Simulation summary

## NRbS3 (R3m, no. 160)
r²SCAN results
density: 2.482 g cm⁻³
nearest-neighbor distance averaged over all atoms: 2.013 Å
unit-cell parameter a: 6.861 Å
c-axis length: 9.632 Å
mean bond length between the Rb site and its 16 nearest neighbours: 3.665 Å

## Al (Fm-3m, no. 225), [001]–[110] shear strain: +2.25%
r²SCAN results
nearest-neighbor distance averaged over all atoms: 2.802 Å
minimum distance from Al to its nearest neighbors: 2.802 Å
longest center-to-vertex distance in the Al coordination polyhedron: 2.847 Å

## RhGeO4 (Cmmm), +1% uniaxial strain along [010]
vdW-DF3-opt1 results
volume: 10 Å³ per atom

## RbF2 (I4/mmm), +1% uniaxial strain along [100]
r2SCAN+D4 results
DOS within ~0.2 eV of EF: 1.356 states/eV per atom
average Fermi velocity: 1.281 10⁵ m/s
strain energy per atom: 0.130 meV atom⁻¹
axial stress under uniaxial loading (tensile positive): 0.266 GPa

## In3IrMg3Ni2 (P-62m, no. 189)
MACE-MPA-0 (machine-learned potential) results
E_f: -0.2 eV/atom

## ScS (P-6m2), on the lattice of ScSe
DFT-LDA results
DOS within ~0.2 eV of EF: 1.438 states/eV per atom
average Fermi velocity: 2.086 10⁵ m/s

## AlCsMo2O8 (P-3m1, no. 164)
LC-ωPBE results
theoretical minimum direct band gap: 11.30 eV

## Fe4W (I4/mmm, no. 139)
DFT-LDA results
DOS within ~0.2 eV of EF: 0.790 states/eV per atom
spin polarization near the Fermi level: 14.38 %
maximum local spin moment: 2.439 μ_B

## AsB2Ga2P3 (Pm, no. 6)
HSE results
theoretical minimum direct band gap: 1.235 eV

## HfNbSe8Zr2 (C2/m, no. 12)
rVV10 results
E_f: -1.1 eV/atom

## HfO2 (P4_2/nmc, no. 137), +1% [110] uniaxial strain
GGA-PBEsol results
static dielectric constant: 106
expt.: HfO2 (phase not stated): static permittivity 25 (gate dielectric)

## SSeTe2Zr2 (P3m1, no. 156)
r²SCAN results
DOS within ~0.2 eV of EF: 0.122 states/eV per atom

## P2Rh3 (P-4m2, no. 115)
HSEsol results
DOS within ~0.2 eV of EF: 0.326 states/eV per atom

## YZnAsO (P4/nmm)
GGA-PBEsol results
theoretical minimum direct band gap: 1.172 eV
expt.: band gap 1.9 eV (optical)

## Bi4MgZn3Zr4 (I4mm, no. 107)
DFT-LDA results
remark: doubtful: it includes the strain energy of another functional's geometry
mixing enthalpy with respect to P4/nmm MgZrBi and P4/nmm ZnZrBi: 12.75 meV atom⁻¹

## Ta4Zr3TiSi4 (C2/m)
r²SCAN results
mean separation ⟨d⟩ between titanium and its 8 closest neighbors: 2.683 Å
mean separation ⟨d⟩ between zirconium and its 8 closest neighbors: 2.722 Å

## NiCN2 (P-6m2), at 16 GPa
GGA-PBEsol results
unit-cell parameter a: 2.885 Å
c-axis length: 9.119 Å
density: 4.987 g cm⁻³
nearest-neighbor distance averaged over all atoms: 1.418 Å
minimum distance from C to its nearest neighbors: 1.235 Å
longest center-to-vertex distance in the C coordination polyhedron: 1.235 Å

## ScV3O4Cl4 (Fmm2)
rVV10 results
DOS within ~0.4 eV of EF: 0.489 states/eV per atom
spin polarization near the Fermi level: 99.98 %
maximum local spin moment: 1.625 μ_B
mixing enthalpy with respect to Pmmn ScOCl and Pmmn VOCl: 7.922 meV atom⁻¹

## AlAs4BGaIn (Pm, no. 6), pressure: 1.5 GPa
PET-OMat-S (machine-learned potential) results
volume: 22 Å³ per atom

## AuSiSr (Pmma, no. 51)
optPBE-vdW results
theoretical bandgap: 0.0 eV

## As2MgSr2 (Cmc2_1, no. 36)
r²SCAN results
density: 4.020 g cm⁻³
nearest-neighbor distance averaged over all atoms: 2.847 Å
unit-cell parameter a: 4.447 Å
unit cell dimension b: 16.83 Å
c-axis length: 7.716 Å
mean separation ⟨d⟩ between arsenic and its 2 closest neighbors: 2.728 Å

## IrKSe2 (P-3m1, no. 164)
r2SCAN+D3(BJ)-ATM results
remark: without LO-TO splitting
top zone-centre optical mode: 220 cm-1

## CaMgTe2 (P4/mmm, no. 123)
GGA-PBEsol results
S-wave velocity of the polycrystalline material: 2.428 km s⁻¹
θD from the mean sound velocity: 261.8 K

## ZrRh2Li (P4/mmm)
r²SCAN results
DOS within ~0.2 eV of EF: 0.418 states/eV per atom
average Fermi velocity: 5.429 10⁵ m/s

## Al3In2P5 (I-4m2, no. 119), pressure: 1 GPa
GFN1-xTB (tight binding) results
volume: 23 Å³ per atom

## AuPtRuV (Pmmm, no. 47), -1.5% biaxial strain parallel to (100)
MACE-MPA-0 (machine-learned potential) results
remark: without LO-TO splitting
top zone-centre optical mode: 214 cm-1

## Cd2SSe (C2/m, no. 12)
r²SCAN results
mean bond length between the Cd site and its 6 nearest neighbours: 2.788 Å

## HgPb3Te4 (R3m, no. 160), at the lattice parameters of Cd3HgTe4
GGA-PBEsol results
theoretical bandgap: 0.0 eV

## Al4Ga3Sr (P4/mmm, no. 123)
HSE results
C33: 122.1 GPa
C44: 46.79 GPa
ν (Hill average): 0.253
polycrystalline P-wave velocity: 5.176 km s⁻¹
S-wave velocity of the polycrystalline material: 2.975 km s⁻¹
θD from the mean sound velocity: 359.7 K

## AsGe2PSe2 (P-1, no. 2)
DD-RSH-CAM results
theoretical bandgap: 1.2 eV

## Cu5Si (P-62m, no. 189)
WC results
volume: 11 Å³ per atom

## KRbH2I4 (I422)
MACE-MPA-0 (machine-learned potential) results
E_f: -0.9 eV/atom